Calculated properties

strontium zirconium trioxide (Cm), fixed CaZrO3 cell by HSE06@PBE => theoretical lowest direct band-gap energy E_dir 5.133 eV
3R-silver indium oxide by LDA+U => theoretical lowest direct band-gap energy E_dir 1.158 eV; vs expt.: smallest direct gap 3.0 eV (3-layer polytype, powder, diffuse reflectance)
Li2TaNbO6 (R3), -1% [0001] uniaxial strain by HSE06@PBE => theoretical lowest direct band-gap energy E_dir 5.528 eV
LiAsF6 (R-3), -1.6% biaxial strain in the (0001) plane by DFT (PBEsol) => theoretical lowest direct band-gap energy E_dir 5.054 eV